Simulation summary

HSE06 hybrid DFT predicts that perovskite MgNi₃C has a mean atomic volume of 10.8 Å^3/atom. Experiment gives Ba2ZnWO6 (Fm-3m) a volume of 13.37 Å³/atom (diffraction). HSE06+D3 predicts that Ba2ZnWO6 (Fm-3m) has a mean atomic volume of 13.0 Å^3/atom. revTPSS gives CsTi₃Bi₅ (#191) a mean atomic volume of 30.4 Å^3/atom. Experiment gives Fe7C3 (Pnma) a volume of 9.31 Å³/atom (diffraction). optB88-vdW gives Fe7C3 (Pnma) a mean atomic volume of 9.1 Å^3/atom. GGA-PBEsol gives D019 Mn₃Ge a mean atomic volume of 11.6 Å^3/atom. Experimentally, Li2O (Fm-3m) has a volume of 8.26 Å³/atom (diffraction). r²SCAN, at 300 K with vibrations predicts that α-lithium oxide has a mean atomic volume of 8.2 Å^3/atom. In experiments on Fe3Pt (Pm-3m), the volume is 14.49 Å³/atom (diffraction). AM05 predicts that L12-ordered Fe₃Pt has a mean atomic volume of 11.9 Å^3/atom. vdW-DF3-opt2 gives alpha-ThSi2-type LaSi2 (I41/amd) a mean atomic volume of 21.5 Å^3/atom. When MgTiO3 (R-3) is measured, the volume is 10.25 Å³/atom (diffraction). r²SCAN+rVV10 predicts that geikielite (magnesium titanate) (#148) has a mean atomic volume of 10.2 Å^3/atom. In experiments on HgIn2S4 (Fd-3m), the volume is 22.57 Å³/atom (diffraction). HSEsol gives mercury indium sulfide thiospinel a mean atomic volume of 22.6 Å^3/atom. When W (Im-3m) is measured, the volume is 15.85 Å³/atom (298 K, diffraction). HSEsol predicts that W (Im-3m) has a mean atomic volume of 15.6 Å^3/atom. Experimentally, CaNb2O6 (Pbcn) has a volume of 12.41 Å³/atom (diffraction). revPBE+D3 predicts that CaNb₂O₆ (calcium metaniobate) (#60) has a mean atomic volume of 12.6 Å^3/atom.